Formula  Symmetry  Case  Theory  Remark  Result  observed
CoMn3  Pm-3m  -  PBEsol  doubtful  density of states within about 0.4 eV of the Fermi level 1.381 states/eV per atom  -
CaTeO4 (calcium tellurate)  P2/c  -  r2SCAN+D3(BJ)-ATM  -  energy of formation -2.0 eV/atom  -
ordered Cd0.6Zn0.4Se0.4Te0.6  R3m  -  r2SCAN+D3(BJ)  -  hole mass (harmonic mean over directions) 0.297 m_e  -
TlAlK2Te4  I-42m  -  LDA  -  mean electron mass 0.25 m_e  -
GeSiCSn  Cc  -  r2SCAN  without LO-TO splitting  top optical phonon 728 cm-1  -
BeCaBaSb2  Cmc2_1  (100) plane strained biaxially by -0.8%  HISS  -  computed band gap 0.8 eV  -
β-strontium carbodiimide  -  at p = 6 GPa  rev-vdW-DF2  -  volume 16 Å³/atom  SrCN2 (R-3m) at ambient pressure: volume = 17.12 Å³/atom (293 K, diffraction)
Al2FeMn  Fm-3m  -  r2SCAN  -  lattice constant a 5.959 Å; density 5.173 g/cm³; mean distance to the nearest neighbour 2.580 Å  -
ReCaBr5Cl  P1  -  LDA  not the ground state; doubtful: it includes the strain energy of another functional's geometry  energy of formation -1.2 eV/atom  -
beta-Ga2O3  C2/m  +3% biaxial strain in the (010) plane, other dimensions held  HSE06  -  computed band gap 3.7 eV  unstrained Ga2O3 (C2/m): band gap = 4.9 eV (direct)
GaAlSSe2  Cc  -  MACE-MPA-0 (machine-learned potential)  -  energy of formation -0.8 eV/atom  -
MgRhZn  Amm2  +2% biaxial strain in the (100) plane  r2SCAN  without LO-TO splitting  top optical phonon 332 cm-1  -
InGaS3  P63/mmc  -  HSE06  -  computed band gap 0.9 eV  InGaS3 (P61): band gap = 2.73 eV (imaging spectroscopic ellipsometry)
YRb3Cl6  R-3  -  PBEsol  -  static permittivity 6  -
CuZnPtHf  I-4m2  -  PBEsol  -  lowest optical phonon at the zone centre (negative if imaginary) 114.2 cm⁻¹  -
BeCd3S3Te  P3m1  -  r2SCAN  without LO-TO splitting  top optical phonon 602 cm-1  -
Zr3Mg  Cmcm  -  PBEsol  -  lowest optical phonon at the zone centre (negative if imaginary) 68.38 cm⁻¹; electron-phonon coupling constant λ 0.714; electrons' mean free path at 300 K 1.742 nm  -
Rh3Al2In  P4/mmm  -  PET-OMat-S (machine-learned potential)  -  bulk modulus 169 GPa  -
Al2GaIn3P6  P-4m2  -  PBEsol  -  long-wavelength refractive index (mean over directions) 3.164  -
Pb3CdSnS5  R3m  +0.5% uniaxial strain along [0001]  r2SCAN  without LO-TO splitting  top optical phonon 246 cm-1  -
B5Bi2As2Sb  R3m  (0001) plane strained biaxially by +1%  B1WC  -  computed band gap 1.1 eV  -
Bi3In6Te2Se  C2/m  -  r2SCAN  -  mean distance from Bi to its 6 nearest neighbours 3.095 Å  -
WTiN  Imma  -  PBEsol  -  computed band gap 0.0 eV  -
ordered In0.5Al0.5P0.5As0.5  R3m  (0001) plane strained biaxially by -1%  PBEsol+D3(BJ)  -  computed band gap 1.3 eV  -
LiIn3  I4/mmm  -  r2SCAN  without LO-TO splitting  top optical phonon 223 cm-1  -
AlCo7  Fm-3m  -  PBEsol  -  bulk modulus 222 GPa  -
CuCo4Sc5  P4/mmm  -  r2SCAN  -  volume 15 Å³/atom  -
Ni2SrAs2  I4/mmm  (100) plane strained biaxially by +3%  r2SCAN  without LO-TO splitting  top optical phonon 245 cm-1  -
Cr5V3  P4/mmm  -  mBEEF  -  density of states within about 0.2 eV of the Fermi level 0.590 states/eV per atom  -
ZrGe (zirconium monogermanide)  Cmcm  lattice parameters set to ZrSi values  PBEsol  -  density of states within about 0.2 eV of the Fermi level 0.282 states/eV per atom; mean Fermi velocity 4.692 10⁵ m/s  -
SrCO3 (strontium carbonate)  R3m  uniaxially strained by +1.5% along [0001]  PBEsol  -  volume 13 Å³/atom  unstrained SrCO3 (Pnma): volume = 12.84 Å³/atom (diffraction)
rock-salt InN  Fm-3m  -0.8% biaxial strain in the (110) plane  PBEsol  -  lowest optical phonon at the zone centre (negative if imaginary) 274.0 cm⁻¹  -